Computed values

When GaAl2B3N6 in Cm (uniaxially strained by +3% along [100]) is calculated with r²SCAN, the calculated E_gap is 4.37 eV.
When AlGaB2N4 in Amm2 (+2% uniaxial strain along [001]) is calculated with PBEsol, the minimum optical phonon frequency ω_min at the Γ point (imaginary modes negative) is 192.1 cm-1, the average ε∞ is 5.221 and the orientationally averaged refractive index in the long-wavelength limit is 2.285.
We ran WC on CsPbClBr2 in P4/mmm and found that its conduction-band effective mass is 0.20 m_e.
When VAsO5 (vanadium(V) oxide arsenate) in P-1 ((001)-plane biaxial strain: +2%) is calculated with vdW-DF2, the conduction-band effective mass is 3.37 m_e.
When SnReSe4 (tin rhenium selenide) in P-6m2 ((0001)-plane biaxial strain: -0.8%) is calculated with rev-vdW-DF2, the cell volume per atom is 22.7 Å³/atom.
When InTe in P63/mmc is calculated with r²SCAN (remark: doubtful: it includes the strain energy of another functional's geometry), the ΔE relative to R3m is 93.56 meV atom⁻¹.
We ran PBE+D3(BJ) on In2SbI in P63mc (+1% biaxial strain in the (0001) plane) (remark: doubtful) and found that its average ε∞ is 11.89 and its orientationally averaged refractive index in the long-wavelength limit is 3.449.
We ran PBEsol on intermetallic ZrMn4Al8 in I4/mmm (at a pressure of 6 GPa) and found that its cell volume per atom is 13.4 Å³/atom.
When ZrTiCo2Si4 (zirconium titanium cobalt silicide) in Pm ((100)-plane biaxial strain: +3%) is calculated with r²SCAN, the cell volume per atom is 13.9 Å³/atom.
When ordered Si0.5Ge0.25Sn0.25 in Cm (applied [010]–[100] shear of +3.6%) is calculated with PBEsol, the calculated E_gap is 0.00 eV.
When ScGa2In3N6 (scandium gallium indium nitride) in C2/m (uniaxially strained by +2% along [001]) is calculated with r²SCAN, the longest Ga bond length in the first coordination shell is 2.204 Å and the mean strain normal to the load axis is -0.482 %.
When Ge2Si in Imm2 (at a pressure of 2 GPa) is calculated with LDA (remark: without LO-TO splitting), the highest phonon wavenumber at q = 0 (without LO–TO splitting) is 421 cm-1.
When LiGeTaO5 in C2/c (uniaxially strained by +1.2% along [010]) is calculated with PBE (remark: doubtful), the hole effective mass (harmonic mean over directions) is 3.443 m_e.
When InGa4AlAs6 (indium gallium aluminum arsenide) in P3m1 is calculated with GFN1-xTB (tight binding), the polycrystalline shear modulus in the Voigt-Reuss-Hill approximation is 25.60 GPa, the E_Hill is 67.21 GPa, the elastic constant C11 is 96.66 GPa, the elastic constant C12 is 44.41 GPa, the elastic constant C13 is 33.17 GPa and the elastic constant C33 is 124.8 GPa.
When ordered Hf0.75Zr0.25S2 in P-42m is calculated with PBEsol, the cell volume per atom is 19.8 Å³/atom.
When Y2CdSe4 (yttrium cadmium selenide) in Fd-3m is calculated with PBEsol0, the calculated min. direct gap is 2.065 eV.
When In2Ga2AsSb3 in Cm (+0.5% biaxial strain in the (001) plane) is calculated with PBEsol, the total energy per atom referenced to zero strain is 0.380 meV atom⁻¹ and the direction-averaged in-plane stress σip (positive for tension) is 0.413 GPa.
When ZrP (zirconium monophosphide) in P63/mmc (in the ZrAs lattice) is calculated with PBEsol, the nearest-neighbor distance averaged over all atoms is 2.674 Å and the ⟨dNN⟩ (P site, 6-fold coordination) is 2.711 Å.
We ran PBE+D3(BJ) on Be3CS in P3m1 (-2.4% biaxial strain in the (0001) plane) and found that its minimum optical phonon frequency ω_min at the Γ point (imaginary modes negative) is 138.0 cm-1 and its average ε∞ is 8.729.
When KErH2 (potassium erbium hydride) in P-3m1 is calculated with PBEsol, the crystal density is 4.325 g/cm3, the nearest-neighbor distance averaged over all atoms is 2.548 Å, the length of lattice vector a is 3.584 Å, the c is 7.192 Å and the ⟨dNN⟩ (Er site, 6-fold coordination) is 2.280 Å.
When Co2MoVP4 (cobalt molybdenum vanadium phosphide) in P-6m2 is calculated with MACE-MPA-0 (machine-learned potential), the polycrystalline shear modulus in the Voigt-Reuss-Hill approximation is 103.7 GPa, the E_Hill is 266.4 GPa, the elastic constant C11 is 315.0 GPa, the elastic constant C12 is 164.7 GPa, the elastic constant C13 is 139.7 GPa and the elastic constant C33 is 339.0 GPa.
We ran PBE on HfO2 (hafnium(IV) oxide) in Pca21 ((001) in-plane biaxial strain of +3%, no out-of-plane cell relaxation) and found that its calculated E_gap is 4.41 eV. In experiments on HfO2 (phase not stated), the band gap is 6.0 eV (gate oxide).
When TiMoS4 (titanium molybdenum sulfide) in P-6m2 (at a pressure of 0.5 GPa) is calculated with PBE+D3(BJ), the length of lattice vector a is 3.213 Å, the c is 11.81 Å, the crystal density is 4.279 g/cm3, the nearest-neighbor distance averaged over all atoms is 2.407 Å and the ⟨dNN⟩ (Ti site, 6-fold coordination) is 2.402 Å.
We ran r²SCAN on rhombohedral double perovskite Ba2BiSbO6 and found that its crystal density is 7.404 g/cm3, its nearest-neighbor distance averaged over all atoms is 2.186 Å, its length of lattice vector a is 6.082 Å, its c is 14.73 Å and its shortest Bi–X distance (X any atom) is 2.321 Å. As measured, it has a = 6.059, c = 14.781 Å (diffraction).
We ran PBE on EuGe2-type barium silicide ((0001)-plane biaxial strain: -3%) and found that its D(E) averaged from about 0.2 eV below to about 0.2 eV above EF is 0.293 states/eV per atom, its mean Fermi speed is 5.574 10⁵ m/s, its total energy per atom referenced to zero strain is 19.61 meV atom⁻¹ and its direction-averaged in-plane stress σip (positive for tension) is -4.260 GPa.
We ran rev-vdW-DF2 on CsCl-type SiRu (in the AlRu lattice) (remark: doubtful) and found that its D(E) averaged from about 0.2 eV below to about 0.2 eV above EF is 0.131 states/eV per atom.
We ran HSE06@PBE on MgCd2ZnTe4 (magnesium cadmium zinc telluride) in Cm (applied [100]–[010] shear of +1.5%) and found that its calculated E_gap is 1.83 eV.
We ran PBE0+D3(BJ) on TiSiO4 in P21/c and found that its calculated E_gap is 3.94 eV.
We ran PBEsol on a two-dimensional crystal of GeBiSbSe4 (under an in-plane biaxial strain of -1.2%) and found that its nearest-neighbor distance averaged over all atoms is 2.770 Å, its height difference Δz between the highest and lowest atoms is 10.50 Å, its minimum first-shell distance around Bi is 2.842 Å and its longest Bi bond length in the first coordination shell is 3.033 Å.
When Ag3SBr (silver sulfobromide) in Fmm2 is calculated with LDA, the formation energy is -0.22 eV/atom.
We ran WC on a sheet of TiOCl and found that its D(E) averaged from about 0.2 eV below to about 0.2 eV above EF is 0.493 states/eV per atom.
When ordered AlP0.5As0.5 in P3m1 (uniaxially strained by +1% along [11-20]) is calculated with LDA, the low-frequency dielectric constant is 11.0.